Computed values

LaPtGe$_{2}$ [Cmcm] (+2.4% [010] uniaxial strain) was studied in DFT (PBEsol), where its near-Fermi-level density of states (DOS, window half-width ≈ 0.2 eV) equals 0.357 states/eV per atom, its strain energy per atom equals 3.962 meV per atom and its tension-positive uniaxial stress equals 2.532 GPa. Nb$_{6}$FeBi$_{2}$ [P$\bar{6}$2m] was studied in r2SCAN+rVV10, where its near-Fermi-level density of states (DOS, window half-width ≈ 0.2 eV) equals 0.710 states/eV per atom. Within DFT (LDA), Nb$_{2}$SC MAX phase is found to have a near-Fermi-level density of states (DOS, window half-width ≈ 0.2 eV) of 0.451 states/eV per atom. Within MS0, RaCrSeO$_{6}$ [P312] (at p = 6 GPa) is found to have a near-Fermi-level density of states (DOS, window half-width ≈ 0.2 eV) of 0.454 states/eV per atom, a spin polarization near E$_{F}$ of 100 % and a largest single-site spin moment (m$_{max}$) of 2.036 μB. Within DFT (PBEsol), MgCoCuZn [Pmmm] (using the MgRhCuZn cell parameters) is found to have a near-Fermi-level density of states (DOS, window half-width ≈ 0.2 eV) of 0.563 states/eV per atom, an average Fermi velocity of 3.331 10⁵ m/s and a largest single-site spin moment (m$_{max}$) of 0.000 μB. BaCuZn2 [Cmcm] (+1.5% uniaxial strain along [100]) was studied in DFT (PBEsol), where its near-Fermi-level density of states (DOS, window half-width ≈ 0.2 eV) equals 0.515 states/eV per atom, its strain energy per atom equals 0.924 meV per atom and its tension-positive uniaxial stress equals 0.751 GPa. Within DFT (r2SCAN), PuIr$_{2}$Si$_{2}$ [P4/nmm] (+1.5% [110] uniaxial strain) (remark: not the ground state) is found to have a near-Fermi-level density of states (DOS, window half-width ≈ 0.2 eV) of 0.735 states/eV per atom, a spin polarization near E$_{F}$ of 34.64 %, a largest single-site spin moment (m$_{max}$) of 4.834 μB, a strain energy per atom of 2.298 meV per atom and a tension-positive uniaxial stress of 2.765 GPa. Within HISS, Pt$_{8}$Li [I4/mmm] is found to have a near-Fermi-level density of states (DOS, window half-width ≈ 0.2 eV) of 0.545 states/eV per atom. Within DFT (LDA), HfSe [P6$_{3}$/mmc] (using the TiSe cell parameters) is found to have a near-Fermi-level density of states (DOS, window half-width ≈ 0.2 eV) of 0.339 states/eV per atom and an average Fermi velocity of 4.609 10⁵ m/s. Within DFT (PBEsol), TaNi5 [F-43m] is found to have a near-Fermi-level density of states (DOS, window half-width ≈ 0.2 eV) of 0.741 states/eV per atom. LaFeC$_{2}$ [Cc] (using the CeFeC$_{2}$ cell parameters) was studied in DFT (LDA), where its near-Fermi-level density of states (DOS, window half-width ≈ 0.2 eV) equals 0.615 states/eV per atom and its largest single-site spin moment (m$_{max}$) equals 0.000 μB. In experiments on TaCo2Al (Fm-3m), the ordered moment is 0.75 μB (for Co). Heusler TaCo$_{2}$Al was studied in BLYP, where its near-Fermi-level density of states (DOS, window half-width ≈ 0.2 eV) equals 0.381 states/eV per atom, its average Fermi velocity equals 3.069 10⁵ m/s, its spin polarization near E$_{F}$ equals 27.29 % and its largest single-site spin moment (m$_{max}$) equals 0.992 μB. D03 Cu$_{3}$Al (uniaxially strained by +1% along [111], zero transverse strain) was studied in DFT (r2SCAN), where its near-Fermi-level density of states (DOS, window half-width ≈ 0.2 eV) equals 0.256 states/eV per atom, its average Fermi velocity equals 12.26 10⁵ m/s, its strain energy per atom equals 0.972 meV per atom and its tension-positive uniaxial stress equals 2.936 GPa. When unstrained MnAlGe (Cu2Sb type, P4/nmm) is measured, the ordered moment is 1.7 μB (for Mn, M(I) site). Cu2Sb-type MnAlGe (biaxially strained by -0.75% in the (001) plane) was studied in DFT (r2SCAN), where its near-Fermi-level density of states (DOS, window half-width ≈ 0.2 eV) equals 0.325 states/eV per atom, its spin polarization near E$_{F}$ equals 32.80 % and its largest single-site spin moment (m$_{max}$) equals 2.264 μB. TiTaRe$_{2}$Mo$_{2}$ [Imm2] (at p = 20 GPa) was studied in DFT (PBEsol), where its near-Fermi-level density of states (DOS, window half-width ≈ 0.2 eV) equals 1.044 states/eV per atom. Within revTPSS, Sc$_{2}$FeAl$_{4}$Si$_{2}$ [I4/mmm] is found to have a near-Fermi-level density of states (DOS, window half-width ≈ 0.2 eV) of 0.443 states/eV per atom. Within optB88-vdW, Cu5Sn [R32] (+0.75% shear strain between [1-100] and [0001]) is found to have a near-Fermi-level density of states (DOS, window half-width ≈ 0.2 eV) of 0.278 states/eV per atom. Within PBEsol+D3(BJ), SiAs [Pnnm] (at p = 8 GPa) is found to have a near-Fermi-level density of states (DOS, window half-width ≈ 0.2 eV) of 0.261 states/eV per atom. Ge$_{3}$Pb$_{2}$C$_{3}$ [P$\bar{6}$m2] was studied in rev-vdW-DF2, where its near-Fermi-level density of states (DOS, window half-width ≈ 0.2 eV) equals 0.445 states/eV per atom. Within BLYP, Ir5Ni [Amm2] (at 4 GPa) is found to have a near-Fermi-level density of states (DOS, window half-width ≈ 0.2 eV) of 1.337 states/eV per atom. ScPd2Sb [Fm-3m] was studied in sX-LDA, where its near-Fermi-level density of states (DOS, window half-width ≈ 0.2 eV) equals 0.205 states/eV per atom and its average Fermi velocity equals 6.281 10⁵ m/s. Mg2Sc2Ti [I4/mmm] (+0.75% shear strain between [001] and [110]) was studied in DFT (r2SCAN), where its near-Fermi-level density of states (DOS, window half-width ≈ 0.2 eV) equals 0.711 states/eV per atom, its strain energy per atom equals 0.256 meV per atom and its tangential stress equals 0.493 GPa. Ti$_{2}$TaCu$_{6}$ [P6/mmm] (at p = 6 GPa) was studied in TPSS, where its near-Fermi-level density of states (DOS, window half-width ≈ 0.2 eV) equals 0.485 states/eV per atom. Within PBEsol+SOC, NiW [Pm-3m] (on the lattice of NiMn) is found to have a near-Fermi-level density of states (DOS, window half-width ≈ 0.2 eV) of 1.186 states/eV per atom and a largest single-site spin moment (m$_{max}$) of 0.000 μB.